Formula  Symmetry  Theory  Calculated band gap Eg [eV]  experimental value
cubic bismuth telluride iodide (BiTeI)  F-43m, No. 216  DD-r²SCANH with spin-orbit coupling  1.4  BiTeI (trigonal polar layered, P3m1): band gap = 0.36 eV (optical spectroscopy)
lithium tungsten oxide-IV  -  r2SCAN meta-GGA  4.2  Li2WO4 (R-3): optical gap = 4.1 eV (direct-transition Tauc fit, Kubelka-Munk Tauc plot)
orthorhombic AlNaSe2  Fdd2, No. 43  HSE06 hybrid DFT  3.6  -
trigonal CrMn2O6  P-31m, No. 162  r2SCAN meta-GGA  0.0  -
orthorhombic TiO5Se  Pnma, No. 62  HSE06 hybrid DFT  5.1  -
monoclinic WTeO5  P21, No. 4  HSE06 hybrid DFT  3.6  -
orthorhombic CuK2Sb  Cmcm, No. 63  HSE06 hybrid DFT  1.8  -
hexagonal SrBi2O7B2  P63, No. 173  HSE06 hybrid DFT  4.1  -
hexagonal beryllia (BeO)  P63/mmc, No. 194  r2SCAN meta-GGA  6.6  BeO (P63mc): band gap = 10.6 eV
Ta2WCN2  Pm  r2SCAN meta-GGA  0.0  -
trigonal InGeSbO6  P312, No. 149  HSE06 hybrid DFT  3.6  -
CuAsCl  P-3m1  HSE06 hybrid DFT  0.9  -
Zn3Te2I2  P-4m2  HSE06 hybrid DFT  2.7  -
cubic RbSbTe2  Fd-3m, No. 227  r²SCAN+rVV10  1.0  -
YNi5  P6/mmm  r2SCAN meta-GGA  0.0  band gap = 0 eV (Haucke compound, a metal, no gap)
cubic MnMo7  Im-3m, No. 229  r2SCAN meta-GGA  0.0  -
TiBrF3  Cmc21  HSE06 hybrid DFT  3.0  -
tetragonal Cd2BaI2Br4  I4/mmm, No. 139  HSE06 hybrid DFT  0.8  -
SrZnH4  I41/a  r2SCAN meta-GGA  3.0  -
tetragonal BiYO2Cl2  P4/nmm, No. 129  HSE06 hybrid DFT  3.9  -
BaSrO2  I41/amd  HSE06 hybrid DFT  3.8  -
LiAsTe2  R-3m  DD-RSH-CAM with spin-orbit coupling  1.1  -
LiAg2AlF6  Fm-3m  r2SCAN meta-GGA  2.8  -
hexagonal Ga6K2Ge  P6/m, No. 175  DFT (PBE)  0.0  -